First-principles data

1. orthorhombic CoNiGeSi (space group Pmm2, orthorhombic), (1 1 0)-oriented surface, 6.7 Å film: r²SCAN (remark: doubtful: the cell's symmetry or starting geometry may have kept it from a lower structure) work function Φ 4.77 eV
2. trigonal PtSeTe (space group P3m1, trigonal), (11-20)-oriented surface, 7.8 Å film: PBEsol work function Φ 5.06 eV
3. Cu2ZrP2 (space group P-3m1), (0001) surface, 12.2 Å film: vdW-DF-C09 work function Φ 4.71 eV
4. tetragonal NiZnAl4 (space group I422, tetragonal), (1 0 0)-oriented surface, 6.0 Å film: PBEsol work function Φ 4.39 eV
5. monoclinic Ti2BC (space group P21/m, monoclinic), (1 0 0)-oriented surface, 4.4 Å film: PBEsol work function Φ 3.25 eV
6. monoclinic TiGeSi (space group C2/c, monoclinic), (0 1 0)-oriented surface, 8.3 Å film: RPBE work function Φ 4.31 eV
7. beta-FeP4 (space group C2/c), (001) surface, 19.2 Å film: LDA (remark: doubtful) work function Φ 5.44 eV
8. orthorhombic MoCo2B4 (space group Immm, orthorhombic), (0 0 1)-oriented surface, 18.6 Å film: PBEsol work function Φ 5.11 eV
9. Co2PtNi2 (space group R3m), (11-20) surface, 7.7 Å film: PBEsol work function Φ 4.79 eV
10. clinocervantite (SbO2), (0 0 1)-oriented surface, 3.9 Å film: WC work function Φ 5.88 eV
11. HfSTe, V substituting for Hf in a sheet, under +2% of biaxial strain in its plane, 25% V: HSEsol (remark: doubtful) work function Φ 5.82 eV
12. Si2CGe (space group P-4m2), (100) surface, 8.7 Å film: PBEsol work function Φ 4.47 eV
13. FeNi2Br6 (space group C2/m), sheet, 2 layers: PBEsol work function Φ 5.26 eV
14. NiSi2 (space group Fm-3m), (110) surface, 3.8 Å film: PBE work function Φ 4.34 eV [observed: NiSi2 (Fm-3m): work function 5.03 eV]
15. rock-salt SnTe (space group Fm-3m), (001) surface, 9.4 Å film: LDA+SOC work function Φ 4.27 eV [observed: work function 5.64 eV (rock salt, (001) face, UPS He I)]
16. hexagonal TaWN2 (space group P-6m2, hexagonal), (11-20)-oriented surface, 7.2 Å film: PBEsol work function Φ 4.58 eV
17. HfB2, slab model of the (11-20) surface, about 8 Å thick, with Lu for the outermost Hf: PBEsol work function Φ 3.31 eV
18. In2GaPSb2 (space group Imm2), (010) surface, 20.0 Å film: PBEsol work function Φ 4.49 eV
19. tetragonal Ba2IrO4 (space group I4/mmm, tetragonal), (0 0 1)-oriented surface, 6.5 Å film: LDA work function Φ 2.37 eV
20. Cd, slab model of the (001) surface, about 11 Å thick, with Zn for the outermost Cd: optB86b-vdW work function Φ 4.40 eV
21. monoclinic Mn2SiGe (space group P21, monoclinic), (1 0 0)-oriented surface, 13.7 Å film: PBE work function Φ 4.26 eV
22. MoGe2 (space group Pnma), (001) surface, 8.5 Å film: PW91 work function Φ 3.73 eV
23. orthorhombic Co3Pd (space group Imm2, orthorhombic), (1 0 0)-oriented surface, 6.4 Å film: PBEsol work function Φ 4.58 eV
24. TiNiGe (space group Pnma), (010) surface, 7.5 Å film: PBEsol work function Φ 4.22 eV